Simulation summary

Crystal; Space group; Case; Method; Result; experiment
calcium silver manganese fluoride (CaAgMnF₆); C2/c; -; PBE+U; net magnetic moment 0.44 μB per atom; -
In5As2Sb3; R3m; -; PBEsol; "density 5.660 g/cm³; mean distance to the nearest neighbour 2.718 Å; lattice constant a 4.489 Å; lattice constant c 54.93 Å; mean distance from the As site to its 4 nearest neighbours 2.688 Å"; -
ReSSe; P-6m2; -; PBE+D3(BJ); "elastic constant C33 72.86 GPa; elastic constant C44 25.39 GPa"; -
barium zirconium tin oxide (Ba₂ZrSnO₆); Fm3̄m; at the lattice parameters of Ba₂TiSnO₆; r2SCAN0; theoretical smallest direct gap 7.665 eV; unstrained BaZr0.5Sn0.5O3 (alloy, Pm-3m): band gap 4.2 eV (UV-vis diffuse reflectance at room temperature)